DFT results

* Fe2AlB2 (space group #65), -1% biaxial strain in the (100) plane: SevenNet-l3i5 (machine-learned potential) total energy per atom referenced to zero strain 0.867 meV atom⁻¹, mean biaxial stress (tension positive) -1.449 GPa
* LiGaZr2O6 (space group #123): PBE enthalpy of formation -2.15 eV/atom
* ZnCuRh4O8 (space group #216): PBE+U density of states N(E) averaged over approximately E_F ± 0.4 eV 0.381 states/eV per atom
* zinc-blende ZnS (space group F-43m), -1% uniaxial strain along [111]: LDA (remark: doubtful) σ (uniaxial, tension positive) -1.389 GPa
* VO2 (space group #139): r2SCAN density of states N(E) averaged over approximately E_F ± 0.4 eV 0.317 states/eV per atom, spin polarization near the Fermi level 97.72 %, largest single-site spin moment (m_max) 1.048 μB
* α-cristobalite SiO2 (space group P41212), at 1.5 GPa: PET-OMat-S (machine-learned potential) (remark: without LO-TO splitting) highest optical phonon frequency at Γ 1157 cm-1 [experimental value: SiO2 (P41212) at ambient pressure: highest zone-centre phonon 1196 cm⁻¹ (powder, infrared spectroscopy)]
* Hg2SeTe (space group P3m1), -1.2% uniaxial strain along [11-20]: Stillinger-Weber (force field) total energy per atom referenced to zero strain 0.618 meV atom⁻¹, σ (uniaxial, tension positive) -0.527 GPa
* NdLiOS (space group #129): PBEsol lattice parameter along the a axis 3.866 Å, c 8.541 Å, ρ 5.183 g cm⁻³, mean distance to the closest neighbouring atom 2.347 Å